Simulation summary

When ordered Al$_{0.75}$In$_{0.25}$ (Pm-3m) (under biaxial strain of -1.5% in the (111) plane) is calculated with PBE, the cell volume per atom is 19 Å³ per atom.
We ran PBEsol on iron(II) selenate (Cmcm) (remark: not the ground state) and found that its net magnetization is 0.3 Bohr magnetons per atom.
When GaAlO$_3$ (Cm) ((001) plane strained biaxially by +2%, remaining dimensions unchanged) is calculated with PBEsol, the ΔE vs. the undeformed cell is 9.596 meV per atom and the half-trace of the in-plane stress tensor (compression negative) is 7.877 GPa.
When In$_2$AlTe$_2$S$_2$ (P3m1) is calculated with PBE+D3(BJ), the formation energy from the elements is -0.4 eV per atom.
When α-silicon nitride (P31c) (under biaxial strain of -2% in the (0001) plane) is calculated with PBEsol, the cell volume per atom is 10 Å³ per atom. Experiment gives unstrained Si3N4 (P31c) a volume of 10.49 Å³/atom (diffraction).
We ran PBE+D3 on Cd3SSeTe (P3m1) and found that its cell volume per atom is 29 Å³ per atom.
When La2AlFeO6 (P4/mmm) is calculated with PET-OMat-S (machine-learned potential), the elastic stiffness coefficient c$_{44}$ is 115.0 GPa, the Poisson's ratio (Hill) is 0.168, the longitudinal sound speed in the polycrystalline material is 6.384 km/s, the polycrystalline transverse sound velocity is 4.032 km/s and the Debye temperature from elastic constants is 588.2 K.
When SnGe (I-4m2) is calculated with LDA, the wavenumber of the lowest-lying optical phonon at the Brillouin zone centre (negative if imaginary) is 62.36 cm⁻¹.
We ran PBE+D3(BJ) on HfTeSe (P3m1) and found that its formation energy from the elements is -1.1 eV per atom.
We ran PBE on FeIrPtNi (P2/m) (in the unit cell of FeCoPtNi) and found that its net magnetization is 0.9 Bohr magnetons per atom.
We ran PBE+D3(BJ) on W3VS8 (Imm2) and found that its calculated band gap is 0.0 eV.
We ran PET-OMat-S (machine-learned potential) on Pt$_3$CoGeSi$_3$ (Pm) and found that its wavenumber of the lowest-lying optical phonon at the Brillouin zone centre (negative if imaginary) is 57.02 cm⁻¹.
When K$_4$ZnPAs (R3m) is calculated with PBE (remark: doubtful), the static dielectric constant ε$_0$ is 9.
We ran MACE-MPA-0 (machine-learned potential) on PtCoSi (F-43m) and found that its wavenumber of the lowest-lying optical phonon at the Brillouin zone centre (negative if imaginary) is 174.5 cm⁻¹.
We ran HSE06@PBE on HgCd3S2Se2 (P3m1) (+1% biaxial strain in the (0001) plane) and found that its calculated E$_g$ (direct) is 1.125 eV.
When germanium(IV) nitride (I-43d) is calculated with PBEsol, the a is 6.808 Å, the ρ$_{calc}$ is 5.767 g/cm^3 and the mean nearest-neighbor separation is 1.848 Å. Experiment gives Ge3N4 (phase not stated) a density of 5.24 g/cm³ (298 K).
We ran r2SCAN on Ta$_5$W$_2$C$_7$ (R-3m) (under uniaxial strain of +2% in the [1-100] direction, other dimensions fixed) and found that its mean nearest-neighbor separation is 2.208 Å, its shortest center-to-vertex distance in the C coordination polyhedron is 2.157 Å and its longest C bond length in the first coordination shell is 2.307 Å.
When PtPdGeSi (Pm) is calculated with PET-OMAD-S (machine-learned potential), the incompressibility is 159 GPa.
We ran PBE on h-BN (P63/mmc) (remark: doubtful) and found that its hole conductivity effective mass (directional harmonic mean) is 1.123 m₀.
When zirconium germanate (P-4m2) (in the unit cell of ZrTiO$_4$) is calculated with PBE, the mean nearest-neighbor separation is 1.981 Å and the avg. NN distance at the Ge site (4 neighbors) is 1.957 Å.
We ran HSE06 on yttrium oxyselenide (I4/mmm) and found that its calculated band gap is 3.1 eV.
When CuHfN2 (P3m1) (-4.5% uniaxial strain along [0001], other dimensions held) is calculated with PBE, the near-Fermi-level density of states (DOS, window half-width ≈ 0.2 eV) is 0.851 states/eV per atom, the average Fermi velocity is 2.560 10⁵ m/s, the ΔE vs. the undeformed cell is 26.64 meV per atom and the σ (uniaxial, tension positive) is -16.07 GPa.
We ran PBE+D3 on SnSi5C6 (P3m1) (-0.8% biaxial strain in the (0001) plane) and found that its hole conductivity effective mass (directional harmonic mean) is 0.617 m₀, its ΔE vs. the undeformed cell is 2.320 meV per atom and its half-trace of the in-plane stress tensor (compression negative) is -4.246 GPa.
We ran LDA on CsCl-type iron monoaluminide (under biaxial strain of -0.8% in the (001) plane) and found that its net magnetization is 0.4 Bohr magnetons per atom.
When Ta$_2$Se$_8$I (I422) (under biaxial strain of -0.8% in the (001) plane) is calculated with PBE, the cell volume per atom is 28 Å³ per atom.
When YMn2GeC (Cmcm) (spins ferromagnetic) is calculated with PBEsol, the cell volume per atom is 14 Å³ per atom.
When a two-dimensional structure of SnSeTe is calculated with r2SCAN, the E$_{vac}$ − E$_{VBM}$ is 5.6 eV.
When LiSbO$_2$ (Pmma) (under biaxial strain of +2% in the (001) plane) is calculated with PBE, the longest Sb bond length in the first coordination shell is 2.250 Å and the strain along the (001) plane normal is -1.602 %.
We ran MACE-MPA-0 (machine-learned potential) on GeGa$_2$S$_4$ (I-4m2) and found that its wavenumber of the lowest-lying optical phonon at the Brillouin zone centre (negative if imaginary) is -142.0 cm⁻¹.
When Sb$_2$Se$_2$Te (R-3m) is calculated with PET-OMAD-S (machine-learned potential) (remark: doubtful: it includes the strain energy of another functional's geometry), the formation energy from the elements is -0.2 eV per atom.
When PtCu$_3$ (Pm-3m) is calculated with PBE, the near-Fermi-level density of states (DOS, window half-width ≈ 0.2 eV) is 0.437 states/eV per atom.
We ran r2SCANh on tetragonal lead titanium oxide (P4mm) and found that its calculated E$_g$ (direct) is 3.365 eV.